GGA-PBEsol run on monoclinic ordered Hf0.5Zr0.25Ti0.25N [C2/m, monoclinic], (100) in-plane biaxial strain of -1.5% finished: density of states within about 0.2 eV of the Fermi level = 0.348 states/eV per atom, energy relative to the unstrained cell = 7.843 meV/atom, mean in-plane stress, positive in tension = -7.641 GPa
HSE run on orthorhombic W3V2Nb3 [Immm, orthorhombic] finished: density of states within about 0.2 eV of the Fermi level = 0.656 states/eV per atom
MS-PBEl run on hexagonal W2N3, uniaxially strained by +2.4% along [0001] finished: density of states within about 0.2 eV of the Fermi level = 0.371 states/eV per atom
DFT-LDA run on monoclinic MoAs2 [C2/m, monoclinic] finished: density of states within about 0.2 eV of the Fermi level = 0.373 states/eV per atom
HSE run on tetragonal GaZnAg2Pd4 [P4/mmm, tetragonal] finished: density of states within about 0.2 eV of the Fermi level = 0.231 states/eV per atom, shear modulus (Hill average) = 53.03 GPa, Young's modulus (Hill average) = 140.2 GPa, elastic constant C11 = 189.1 GPa, elastic constant C12 = 100.5 GPa, elastic constant C13 = 109.7 GPa
GGA-PBEsol run on orthorhombic AlNbHf2 [Cmcm, orthorhombic], -3% strain along [001], no Poisson relaxation finished: density of states within about 0.2 eV of the Fermi level = 0.787 states/eV per atom, energy relative to the unstrained cell = 12.04 meV/atom, uniaxial stress, positive in tension = -7.122 GPa
HSE run on Ca2Co3Cd [R-3m], spins 120° order finished: density of states within about 0.2 eV of the Fermi level = 0.379 states/eV per atom, largest spin moment on one atom = 1.912 μB
r²SCAN run on A15 AuV3 finished: density of states within about 0.2 eV of the Fermi level = 1.595 states/eV per atom
GGA-PBEsol run on FeCo3Pt [P21/m], at 12 GPa finished: density of states within about 0.2 eV of the Fermi level = 0.982 states/eV per atom, largest spin moment on one atom = 2.521 μB
OFR2 run on orthorhombic CoMo5 [Cmmm, orthorhombic] finished: density of states within about 0.2 eV of the Fermi level = 0.856 states/eV per atom, spin polarisation near the Fermi level = 0.89 %, largest spin moment on one atom = 1.576 μB
WC run on BiTe [Fm-3m] (remark: doubtful) finished: density of states within about 0.2 eV of the Fermi level = 0.803 states/eV per atom
TPSS run on tetragonal NbVO4 [P-4m2, tetragonal] finished: density of states within about 0.2 eV of the Fermi level = 0.168 states/eV per atom, spin polarisation near the Fermi level = 73.84 %, largest spin moment on one atom = 1.749 μB
r2SCAN+rVV10 run on InAu2Sb [P21/m] finished: density of states within about 0.2 eV of the Fermi level = 0.416 states/eV per atom
MS1 run on tetragonal SnV7 [I4/mmm, tetragonal] finished: density of states within about 0.2 eV of the Fermi level = 1.220 states/eV per atom
optB88-vdW run on tetragonal RhIrBaP2 [I-4m2, tetragonal] finished: density of states within about 0.2 eV of the Fermi level = 0.596 states/eV per atom
r²SCAN run on rhombohedral Y5C [R-3m, rhombohedral], +2.4% strain along [1-100], no Poisson relaxation finished: density of states within about 0.2 eV of the Fermi level = 1.195 states/eV per atom, energy relative to the unstrained cell = 4.993 meV/atom, uniaxial stress, positive in tension = 2.268 GPa
GGA-PBEsol run on L12 Pt3Ti [Pm-3m, cubic], uniaxially strained by -1% along [001] finished: density of states within about 0.2 eV of the Fermi level = 0.452 states/eV per atom, mean Fermi velocity = 2.477 10⁵ m/s, energy relative to the unstrained cell = 1.018 meV/atom, uniaxial stress, positive in tension = -2.340 GPa
r²SCAN run on orthorhombic PtTiSi2 [Pmmm, orthorhombic] finished: density of states within about 0.2 eV of the Fermi level = 0.514 states/eV per atom, mean Fermi velocity = 4.934 10⁵ m/s
GGA-PBEsol run on rhombohedral Mo2NbTiO6 [R3, rhombohedral], at a pressure of 5 GPa finished: density of states within about 0.2 eV of the Fermi level = 0.693 states/eV per atom, spin polarisation near the Fermi level = -6.67 %, largest spin moment on one atom = 0.211 μB
DFT-LDA run on tetragonal Mo8Hf [I4/mmm, tetragonal] finished: density of states within about 0.2 eV of the Fermi level = 0.534 states/eV per atom
r2SCAN-L run on tetragonal ordered ScTe0.5S0.5 [P4/mmm, tetragonal] finished: density of states within about 0.2 eV of the Fermi level = 0.710 states/eV per atom, mean Fermi velocity = 5.294 10⁵ m/s
r²SCAN run on orthorhombic HgCa3 [Cmcm, orthorhombic] finished: density of states within about 0.2 eV of the Fermi level = 0.996 states/eV per atom
GGA-PBEsol run on PtCuAl2 [Cmme] finished: density of states within about 0.2 eV of the Fermi level = 0.206 states/eV per atom, shear modulus (Hill average) = 75.33 GPa, Young's modulus (Hill average) = 196.5 GPa, Poisson's ratio (Hill average) = 0.304, longitudinal speed of sound in a polycrystal = 5.312 km/s, transverse speed of sound in a polycrystal = 2.817 km/s
WC run on Pt5NiZn4 [P4/mmm] finished: density of states within about 0.2 eV of the Fermi level = 0.580 states/eV per atom, largest spin moment on one atom = 0.677 μB
r2SCAN+D3(BJ) run on 1T-PdSe2 [P-3m1, trigonal] finished: density of states within about 0.2 eV of the Fermi level = 0.378 states/eV per atom, mean Fermi velocity = 5.370 10⁵ m/s, shear modulus (Hill average) = 24.02 GPa, Young's modulus (Hill average) = 63.93 GPa, elastic constant C11 = 147.5 GPa, elastic constant C12 = 58.85 GPa
r²SCAN run on tetragonal AuNb [P4/mmm, tetragonal], (001) plane strained biaxially by +2%, remaining dimensions unchanged finished: density of states within about 0.2 eV of the Fermi level = 0.732 states/eV per atom, mean Fermi velocity = 5.635 10⁵ m/s, energy relative to the unstrained cell = 16.60 meV/atom, mean in-plane stress, positive in tension = 7.394 GPa
GGA-PBEsol run on hexagonal Al3Pd2U [P6/mmm, hexagonal] (remark: not the ground state) finished: density of states within about 0.2 eV of the Fermi level = 1.420 states/eV per atom, spin polarisation near the Fermi level = 70.94 %, largest spin moment on one atom = 1.970 μB; vs experiment: ordered moment 0.85 μB (hexagonal, for U)
DFT-LDA run on V2ReAl [P42/mmc] finished: density of states within about 0.2 eV of the Fermi level = 0.559 states/eV per atom
HSE06+D3(BJ) run on HfVSe2Te2 [Cm] (remark: doubtful) finished: density of states within about 0.2 eV of the Fermi level = 0.282 states/eV per atom
DFT-LDA run on cubic perovskite FeBaO3, +2.4% strain along [111], no Poisson relaxation finished: density of states within about 0.2 eV of the Fermi level = 0.256 states/eV per atom, spin polarisation near the Fermi level = -22.60 %, largest spin moment on one atom = 2.777 μB
SCAN+rVV10 run on YScPt2 [P4/mmm] finished: density of states within about 0.2 eV of the Fermi level = 0.519 states/eV per atom, mean Fermi velocity = 7.388 10⁵ m/s
r2SCAN+rVV10 run on Ge2Ga2Te5 [P-3m1] finished: density of states within about 0.2 eV of the Fermi level = 0.336 states/eV per atom